DFT results

Calculations on PbMn3V4O12 [Im-3] with MACE-MPA-0 (machine-learned potential) yield a lowest zone-centre optic mode frequency (negative when imaginary) of -236.0 1/cm.

Calculations on a two-dimensional (2D) nanosheet of lithium aluminum bromide with PET-OMAD-S (machine-learned potential) yield a formation energy of -1.37 eV atom⁻¹.

In the lab, MnO (Fm-3m) shows a volume of 11.02 Å³/atom (diffraction). With MACE-MPA-0 (machine-learned potential), we obtain for tetragonal manganous oxide (MnO) [P4<sub>2</sub>/mmc] (remark: not the ground state) a volume of 13.6 Å3/atom.

Calculations on hexagonal TiSiC<sub>2</sub> [P6<sub>3</sub>mc] (biaxially strained by -2% in the (0001) plane) with HSE06 hybrid DFT yield a calculated direct gap E<sub>g</sub>,dir of 1.583 eV.

Calculations on tetragonal ordered Ba<sub>0.5</sub>Ca<sub>0.5</sub>NbO<sub>3</sub> [P4/mmm] with optB86b-vdW (remark: doubtful: it includes the strain energy of another functional's geometry) yield a formation energy of -2.95 eV atom⁻¹.

Experimentally, AlAs (F-43m) has a smallest direct gap of 3.13 eV (Γ point). Calculations on zinc-blende AlAs [F-43m] with GW (G₀W₀@PBE) yield a calculated direct gap E<sub>g</sub>,dir of 2.694 eV.

Calculations on Mg2Gd5As6 [Pbam] with PBE+U yield a volume of 24.5 Å3/atom.

Calculations on orthorhombic Sc<sub>3</sub>RuIr<sub>2</sub>P<sub>3</sub> [Amm2] (under biaxial strain of +2% in the (010) plane, other dimensions fixed) with rVV10 yield a D(E) averaged from about 0.2 eV below to about 0.2 eV above E<sub>F</sub> of 0.525 states/eV per atom.

With GGA-PBE, we obtain for YSc2GaN4 [R3m] an average electron effective mass of 0.34 m_e.

With r2SCAN meta-GGA, we obtain for tetragonal sodium lanthanum titanate (NaLaTi<sub>2</sub>O<sub>6</sub>) [P4/mmm] a calculated E<sub>g</sub> of 2.36 eV.

Calculations on a free-standing 2D crystal of ZrSSe with rSCAN (remark: doubtful) yield a CBM depth below vacuum of 5.13 eV.

In experiments on CdS (P63mc), the Young's modulus is 42 GPa and the transverse speed of sound is 1.79 km/s. In experiments on CdS (hexagonal, P63mc), the shear modulus is 15 GPa (293 K, polycrystal average from single-crystal data) and the Poisson's ratio is 0.38 (polycrystal, 293 K). In experiments on CdS (wurtzite, P63mc), the longitudinal speed of sound is 4.24 km/s. With PBE+D3(BJ), we obtain for rock-salt CdS [Fm-3m] an isotropic shear modulus μ (Hill approximation) of 38.23 GPa, a modulus of elasticity (Hill average) of 99.22 GPa, a total energy per atom referenced to the wurtzite (B4) structure of 54.31 meV per atom, a Poisson's ratio (Hill) of 0.298, a polycrystalline longitudinal sound velocity of 4.684 km s⁻¹ and a polycrystalline transverse sound velocity of 2.514 km s⁻¹.

With GW (G₀W₀@PBE), we obtain for trigonal ordered Sc<sub>0.25</sub>Ga<sub>0.5</sub>Al<sub>0.25</sub>N [P3m1] (P = 8 GPa) a calculated direct gap E<sub>g</sub>,dir of 3.766 eV.

With CHGNet 0.3.0 (machine-learned potential), we obtain for cubic CoFe [Pm-3m] (P = 6 GPa) (remark: without LO-TO splitting) a highest phonon wavenumber at q = 0 (without LO–TO splitting) of 185 1/cm.

Calculations on hexagonal zirconium(III) nitride (ZrN) [P6<sub>3</sub>/mmc] (biaxially strained by -1.5% in the (11-20) plane) with r2SCAN meta-GGA yield a perpendicular strain ε<sub>⊥</sub> along the (11-20) normal of 0.854 %.

With PET-OMAD-S (machine-learned potential), we obtain for Ba3Mo2O7 [I4/mmm] (remark: without LO-TO splitting) a highest phonon wavenumber at q = 0 (without LO–TO splitting) of 550 1/cm.

Calculations on monoclinic CoNi<sub>4</sub>Si<sub>10</sub> [C2/m] (biaxially strained by +1% in the (001) plane) with r2SCAN meta-GGA yield a D(E) averaged from about 0.4 eV below to about 0.4 eV above E<sub>F</sub> of 0.190 states/eV per atom.

Calculations on tetragonal GeSc<sub>2</sub>Se<sub>2</sub>Te<sub>2</sub> [I-4m2] (+2.25% axial strain along [100] at fixed cross-section) with GGA-PBE yield a strain energy of 4.395 meV per atom and a longitudinal stress in uniaxial tension (+) or compression (−) of 2.453 GPa.

Calculations on Al3PAs2 [I-4m2] (-2.25% uniaxial strain along [100], other dimensions held) with GW (G₀W₀@PBE) yield a calculated direct gap E<sub>g</sub>,dir of 2.370 eV.

With rev-vdW-DF2, we obtain for trigonal Pb<sub>3</sub>Si<sub>3</sub>C<sub>4</sub>Ge<sub>2</sub> [P3m1] a crystal density of 6.993 g/cc, a mean nearest-neighbour (NN) spacing of 2.151 Å, a unit-cell parameter a of 3.411 Å, a c-axis length of 21.20 Å and an average first-shell bond length around the Pb site of 2.231 Å.

Calculations on Sn4GeSi7 [Pm] with PET-OMAD-S (machine-learned potential) yield a lowest zone-centre optic mode frequency (negative when imaginary) of 45.81 1/cm.

With GGA-PBEsol, we obtain for monoclinic IrNiGe<sub>2</sub> [P2<sub>1</sub>/m] an avg. NN distance at the Ir site (10 neighbors) of 2.646 Å.

With DFT-LDA, we obtain for Mg4Ta2Se9 [P-3c1] (remark: doubtful: it includes the strain energy of another functional's geometry) a formation energy of -0.90 eV atom⁻¹.

Calculations on orthorhombic ordered Ba<sub>0.5</sub>Sr<sub>0.5</sub>TiO<sub>3</sub> [Pmm2] with GGA-PBEsol yield a unit-cell parameter a of 3.928 Å, a lattice parameter b of 7.852 Å, a c-axis length of 3.966 Å, a crystal density of 5.656 g/cc, a mean nearest-neighbour (NN) spacing of 2.080 Å and a shortest Ba nearest-neighbour distance of 2.758 Å.

In the lab, GaAs (F-43m) shows a volume of 22.59 Å³/atom (diffraction). With PET-OMat-S (machine-learned potential), we obtain for rock-salt GaAs [Fm-3m] a volume of 19.5 Å3/atom.

With GGA-PBEsol, we obtain for orthorhombic ordered Ge<sub>0.5</sub>Sn<sub>0.5</sub>O<sub>2</sub> [Cmmm] (uniaxial strain ∥ [010]: -3%) a lowest zone-centre optic mode frequency (negative when imaginary) of 104.9 1/cm.

With GGA-PBEsol, we obtain for orthorhombic SiC<sub>3</sub> [Imm2] (uniaxial strain ∥ [100]: +2%) a distance from silicon to the furthest atom in its first coordination sphere of 1.920 Å and a strain averaged over the two transverse directions of -0.176 %.

In experiments on HInO2 (Pmn21), the volume is 9.80 Å³/atom (diffraction). Calculations on orthorhombic HInO<sub>2</sub> [Pmn2<sub>1</sub>] with SevenNet-l3i5 (machine-learned potential) yield a volume of 10.4 Å3/atom.

Calculations on orthorhombic Hf<sub>4</sub>C<sub>3</sub>N [Cmmm] (uniaxial strain ∥ [100]: +3%) with GGA-PBEsol yield a distance from hafnium to the furthest atom in its first coordination sphere of 2.332 Å and a strain averaged over the two transverse directions of -0.568 %.

With r2SCAN meta-GGA, we obtain for indium monoarsenide (InAs) (uniaxial strain ∥ [111]: +2%) a lowest zone-centre optic mode frequency (negative when imaginary) of 203.6 1/cm.

With HSE06@PBE, we obtain for Na5LiF6 [C2/m] (-1% uniaxial strain along [100]) a calculated E<sub>g</sub> of 8.50 eV.

Calculations on α-ZrSi [Pnma] (+1.5% biaxial strain in the (010) plane, other dimensions held) with optB88-vdW yield a D(E) averaged from about 0.2 eV below to about 0.2 eV above E<sub>F</sub> of 0.281 states/eV per atom.